Computed values

compound & space group & case & method & remark & energy of formation [eV/atom] & measured \\
\hline
monoclinic HgMg$_{3}$O$_{4}$ & No. 8 & - & DFT (PBE) & doubtful: it includes the strain energy of another functional's geometry & -1.97 & - \\
Ca2In2O5 & Ima2 & - & DFT (PBE) & doubtful: it includes the strain energy of another functional's geometry & -2.13 & - \\
HfZr2TiSe8 & P-4m2 & - & DFT (PBEsol) & doubtful: it includes the strain energy of another functional's geometry & -0.99 & - \\
monoclinic InSc$_{5}$N$_{6}$ & No. 12 & - & PET-OMat-S (machine-learned potential) & - & -1.58 & - \\
orthorhombic ZnSiO$_{3}$ & No. 44 & started as Imm2 & MACE-MPA-0 (machine-learned potential) & - & -2.20 & ZnSiO3 (phase not stated): formation enthalpy = -1262 kJ/mol \\
pyrite-type PtAs$_{2}$ & - & - & DFT (PBEsol) & - & -0.55 & formation enthalpy = -176 kJ/mol (give or take 0.051, at 298 K, from decomposition pressures by torsion effusion) \\
tetragonal NiRuTiSi$_{2}$ & No. 119 & - & DFT (PBE) & - & -0.58 & - \\
monoclinic NiFeB$_{2}$ & No. 13 & - & MACE-MPA-0 (machine-learned potential) & - & -0.28 & - \\
rhombohedral CdRb$_{2}$Se$_{2}$O$_{6}$ & No. 166 & - & PW91 & doubtful: it includes the strain energy of another functional's geometry & -1.26 & - \\
Cu8SeS4Te3 & Cmm2 & - & DFT (PBEsol) & - & 0.12 & - \\
monoclinic SnMoSe$_{4}$ & No. 10 & - & DFT-LDA & - & -0.31 & - \\
monoclinic InBNBi & No. 8 & - & PET-OMat-S (machine-learned potential) & doubtful: it includes the strain energy of another functional's geometry & 0.41 & - \\
orthorhombic Ni$_{2}$Er$_{3}$O$_{7}$ & No. 63 & - & PBE+U & - & -2.85 & - \\
rhombohedral HfZn$_{2}$SiO$_{6}$ & No. 146 & - & DFT (PBEsol) & - & -2.39 & - \\
monoclinic PtPd$_{3}$Ge$_{2}$Si$_{2}$ & No. 6 & - & AM05 & - & -0.56 & - \\
L10 GaTi & - & - & PET-OMat-S (machine-learned potential) & - & -0.47 & - \\
GaIn5P3As3 & P3m1 & - & PET-OMat-S (machine-learned potential) & - & -0.23 & - \\
hexagonal LiNa$_{2}$AsO$_{4}$ & No. 187 & - & revPBE & - & -1.12 & - \\
orthorhombic Hg$_{3}$Zn$_{2}$SeTe$_{4}$ & No. 44 & - & PET-MAD-S 1.6 (machine-learned potential) & - & -0.37 & - \\
rhombohedral InBi$_{3}$S$_{3}$Se$_{3}$ & No. 160 & - & revPBE+D3(BJ) & doubtful: it includes the strain energy of another functional's geometry & -0.50 & - \\
cubic AgYNa$_{2}$Br$_{6}$ & No. 225 & - & r²SCAN+rVV10 & doubtful: it includes the strain energy of another functional's geometry & -1.66 & - \\
monoclinic NbTaSc$_{2}$O$_{8}$ & No. 5 & - & LAK & doubtful: it includes the strain energy of another functional's geometry & -3.42 & - \\
ReSn2S3Se3 & P3m1 & - & PET-OMat-S (machine-learned potential) & doubtful: it includes the strain energy of another functional's geometry & -0.21 & - \\
BiSbSTe$_{2}$ & - & 2D sheet & LAK & - & -0.12 & - \\